Simulation summary

Formula  Space group  Case  experiment  Method  Remark  Result
Ge3N4  P31c, No. 159  -  Ge3N4 (Fd-3m): refractive index = 2.4 (Brillouin scattering combined with laser ultrasonics)  PBEsol  -  lowest optical-branch frequency at the BZ center (negative for an imaginary mode) 111.4 1/cm; average high-frequency dielectric constant 5.191; static refractive index n(0) averaged over directions 2.279; optical birefringence (extraordinary minus ordinary) -0.011
In3BP2As2  Amm2, No. 38  -  -  HSE06  -  lowest optical-branch frequency at the BZ center (negative for an imaginary mode) 34.10 1/cm
Pd2Cl5F3  Cm  -  -  MACE-MPA-0 (machine-learned potential)  -  lowest optical-branch frequency at the BZ center (negative for an imaginary mode) 35.37 1/cm
Mg2SnGeN4  Pmn21, No. 31  uniaxial strain ε = -1.5% along [100]  -  r2SCAN  -  lowest optical-branch frequency at the BZ center (negative for an imaginary mode) 104.9 1/cm; average high-frequency dielectric constant 5.078; static refractive index n(0) averaged over directions 2.253
Cd4HgSeTe4  I-4, No. 82  uniaxial strain ε = -1.2% along [110]  -  r2SCAN  -  lowest optical-branch frequency at the BZ center (negative for an imaginary mode) 31.72 1/cm
Te  P3121, No. 152  uniaxial strain ε = -1% along [0001]  -  HSE06  -  lowest optical-branch frequency at the BZ center (negative for an imaginary mode) 82.66 1/cm
Ga2AlSb3  Pmm2, No. 25  -  -  PBEsol  -  lowest optical-branch frequency at the BZ center (negative for an imaginary mode) 41.78 1/cm; average κL at 300 K 28.53 W m⁻¹ K⁻¹; average κL at 300 K (isotopically pure) 29.10 W m⁻¹ K⁻¹
Mo2GaC MAX phase  -  uniaxial strain ε = -2% along [1-100]  -  r2SCAN  -  lowest optical-branch frequency at the BZ center (negative for an imaginary mode) 79.43 1/cm
K3F2Br  Immm, No. 71  uniaxial strain ε = +4.5% along [100]  -  PBEsol  -  lowest optical-branch frequency at the BZ center (negative for an imaginary mode) 44.10 1/cm; average high-frequency dielectric constant 2.250; static refractive index n(0) averaged over directions 1.500
Mg2C3  C2/m  +3% biaxial strain in the (100) plane  -  PET-MAD-S 1.6 (machine-learned potential)  -  lowest optical-branch frequency at the BZ center (negative for an imaginary mode) 200.5 1/cm
Nb2ZnCl6  C2/m, No. 12  -  -  HSE06+D3(BJ)  -  lowest optical-branch frequency at the BZ center (negative for an imaginary mode) 79.22 1/cm
CdSnSb2  I-42d  +2.4% biaxial strain in the (100) plane  -  r2SCAN  doubtful: differences from other cells or methods may come from unequal k-meshes, smearings or other settings  lowest optical-branch frequency at the BZ center (negative for an imaginary mode) 36.35 1/cm
CdBeZn2S4  P3m1  -  -  LC-ωPBE  -  lowest optical-branch frequency at the BZ center (negative for an imaginary mode) 47.25 1/cm
SrK2SiS3Se  P1, No. 1  -  -  PET-MAD-S 1.6 (machine-learned potential)  -  lowest optical-branch frequency at the BZ center (negative for an imaginary mode) 56.62 1/cm
Hf2ZrTa3Ti6  Cmmm, No. 65  using the Hf2ZrTa3Mn6 cell parameters  -  r2SCAN  -  lowest optical-branch frequency at the BZ center (negative for an imaginary mode) 29.44 1/cm
LaAuSb  P3m1  -  -  r2SCAN  -  lowest optical-branch frequency at the BZ center (negative for an imaginary mode) 71.05 1/cm
CuAu-ordered CuInS2  P-4m2, No. 115  ε_biax = -0.5% in the (001) plane  -  PET-MAD-S 1.6+D3(BJ) (machine-learned potential)  -  lowest optical-branch frequency at the BZ center (negative for an imaginary mode) 60.83 1/cm
SrS3  Aea2, No. 41  using the BaS3 cell parameters  -  SOGGA  -  lowest optical-branch frequency at the BZ center (negative for an imaginary mode) 36.59 1/cm
GaAl4PAs4  Imm2, No. 44  at a pressure of 6 GPa  -  PET-OMAD-S (machine-learned potential)  -  lowest optical-branch frequency at the BZ center (negative for an imaginary mode) 62.02 1/cm
Zr2Pt2GaBi  I-42d, No. 122  -  -  r2SCAN  -  lowest optical-branch frequency at the BZ center (negative for an imaginary mode) 82.05 1/cm; average κL at 300 K 8.656 W m⁻¹ K⁻¹; phonon thermal conductivity κph in the plane normal to c at 300 K 8.868 W m⁻¹ K⁻¹; κL along the c axis at 300 K 8.234 W m⁻¹ K⁻¹; average κL at 300 K (isotopically pure) 8.741 W m⁻¹ K⁻¹
In2ZnHfN4  Pm  -  -  PBEsol  -  lowest optical-branch frequency at the BZ center (negative for an imaginary mode) 78.11 1/cm
SrPdZn4  F-43m  -  -  PBEsol  -  lowest optical-branch frequency at the BZ center (negative for an imaginary mode) 72.21 1/cm
RuPt  P4/mmm  on the lattice of CoPt  -  r2SCAN  -  lowest optical-branch frequency at the BZ center (negative for an imaginary mode) 193.3 1/cm
Ba2CaWO6  C2/m  +2% uniaxial strain along [001]  -  r2SCAN  -  lowest optical-branch frequency at the BZ center (negative for an imaginary mode) 40.29 1/cm; average high-frequency dielectric constant 4.167; static refractive index n(0) averaged over directions 2.041
Pb3ZnSTe3  Amm2, No. 38  -  -  PET-OMAD-S (machine-learned potential)  -  lowest optical-branch frequency at the BZ center (negative for an imaginary mode) 31.53 1/cm; average κL at 300 K 0.842 W m⁻¹ K⁻¹; average κL at 300 K (isotopically pure) 0.847 W m⁻¹ K⁻¹
BP  P42/mnm, No. 136  -  -  PBEsol  -  lowest optical-branch frequency at the BZ center (negative for an imaginary mode) 85.21 1/cm
BaZn2InSn  I-4m2, No. 119  -  -  PBEsol  -  lowest optical-branch frequency at the BZ center (negative for an imaginary mode) 71.79 1/cm; e-ph resistivity at 300 K (I ∥ ab) 15.40 μΩ-cm; phonon-limited electrical resistivity ρc at 300 K 38.11 μΩ-cm; electron-phonon coupling strength λ 0.430; conduction-electron mean free path at 300 K 8.348 nm
Bi2S3  R-3c, No. 167  -  -  SOGGA  -  lowest optical-branch frequency at the BZ center (negative for an imaginary mode) 44.75 1/cm
LaCuPb  P63mc, No. 186  -  -  PBEsol  -  lowest optical-branch frequency at the BZ center (negative for an imaginary mode) 74.30 1/cm
wolframite InNbO4  -  -  -  CHGNet 0.3.0 (machine-learned potential)  -  lowest optical-branch frequency at the BZ center (negative for an imaginary mode) 101.5 1/cm
Na2GeBr2Cl2  Cmmm, No. 65  under uniaxial strain of +3% in the [010] direction, other dimensions fixed  -  PBEsol  -  lowest optical-branch frequency at the BZ center (negative for an imaginary mode) 39.23 1/cm; average high-frequency dielectric constant 3.598; static refractive index n(0) averaged over directions 1.897
Hg2SnPbP4  I-4, No. 82  -  -  vdW-DF-C09  -  lowest optical-branch frequency at the BZ center (negative for an imaginary mode) 31.59 1/cm